Simulation summary

4H-germanium, +2.25% equibiaxial strain in (10-10)
functional: optB88-vdW
remark: without LO-TO splitting
ω_max(Γ): 261 cm-1
lab value: unstrained Ge (diamond, Fd-3m): highest zone-centre phonon 300.6 cm⁻¹ (Raman)

cubic perovskite potassium magnesium fluoride
functional: HSE06@PBE
computed smallest direct gap: 9.470 eV

AuSbO2 [R-3m]
functional: PET-OMat-S (machine-learned potential)
volume per atom: 17.7 A^3/atom

Ca2N2Zn [I4/mmm], -1.2% strain applied along the [110] axis
functional: DFT-PBE
strain energy: 0.931 meV per atom
uniaxial tensile stress (negative in compression): -1.577 GPa

CrMo2N6Ta3 [C2/m], -2.25% equibiaxial strain in (001)
functional: DFT-PBE
computed VBM–CBM gap: 0.00 eV

CdS3SeZn3 [R3m], +1% equibiaxial strain in (0001)
functional: HSE06@PBE
computed smallest direct gap: 2.450 eV

Ba3O9Sn2Ta [P4/mmm]
functional: MACE-MPA-0 (machine-learned potential)
volume per atom: 14.8 A^3/atom

GeSi [R3m]
functional: DFT (r2SCAN)
electron effective mass m*: 0.27 m₀

Ge3N8Si2Sn [Pm]
functional: PET-OMAD-S (machine-learned potential)
remark: without LO-TO splitting
ω_max(Γ): 1010 cm-1

SrBaHf2O6 [P4/mmm]
functional: DFT (r2SCAN)
remark: doubtful: it includes the strain energy of another functional's geometry
formation enthalpy: -3.72 eV atom⁻¹

clinopyroxene magnesium metagermanate, +4.5% strain applied along the [001] axis
functional: DFT-PBE
electron effective mass m*: 0.34 m₀

AlInP2 [P-4m2], -1% strain applied along the [001] axis
functional: hybrid DFT (HSE06)
computed smallest direct gap: 2.553 eV
lab value: Al0.5In0.5P (alloy, F-43m): smallest direct gap 2.69 eV (film, 5 K)

AlPO4 [I-4]
functional: HSE06@PBE
computed VBM–CBM gap: 7.66 eV
lab value: AlPO4 (phase not stated): optical gap 8.1 eV

Al9Gd2Rh3 [Cmcm]
functional: PBE+U
a: 13.06 Å
b-axis lattice constant: 7.639 Å
c: 9.529 Å
lab value: a = 13.054, b = 7.646, c = 9.512 Å (single crystal, 293 K, single-crystal X-ray diffraction, on the paper's own axes)

Fe3Ni4Pt [R-3m], +2.25% equibiaxial strain in (0001)
functional: AM05
total magnetic moment per atom: 1.35 μ_B/atom

N5NbTi4 [R-3m]
functional: GFN1-xTB (tight binding)
volume per atom: 8.6 A^3/atom

CuInNi2Sb [P3m1]
functional: MACE-MPA-0 (machine-learned potential)
formation enthalpy: -0.11 eV atom⁻¹

Pb2ScVO6 [Amm2], on the lattice of Pb2ScNbO6
functional: DFT-PBEsol
hole eff. mass (directional harmonic avg.): 0.629 m₀
G_Hill: 30.40 GPa
isotropic Young's modulus in the Voigt–Reuss–Hill (VRH) scheme: 80.60 GPa
isotropic Poisson ratio (VRH): 0.326
longitudinal sound speed in the polycrystalline material: 4.001 km/s

monoclinic AlNbO4 [C2/m], +5.4% shear strain between [001] and [010]
functional: HSE06@PBE
computed smallest direct gap: 5.936 eV

rutile MgF2 [P42/mnm]
functional: PBEsol+D3(BJ)
volume per atom: 10.8 A^3/atom
lab value: volume 10.87 Å³/atom (diffraction)

AsBrCd2, freestanding sheet, ε_yy = +2.4%, other strain components zero, y in-plane and ⊥ shortest lattice vector
functional: DFT-PBE
average nearest-neighbor distance: 2.669 Å
thickness between the outermost atoms: 3.879 Å
minimum first-shell distance around Br: 2.891 Å
maximum distance from Br to its first-shell neighbors: 2.951 Å

Rb2SnI6 [Fm-3m]
functional: HSE06@PBE
computed smallest direct gap: 0.814 eV

AlInN2 [Cm]
functional: DFT-PBEsol
formation enthalpy: -0.65 eV atom⁻¹

InO3Sc [C2/m]
functional: DFT (r2SCAN)
electron effective mass m*: 0.43 m₀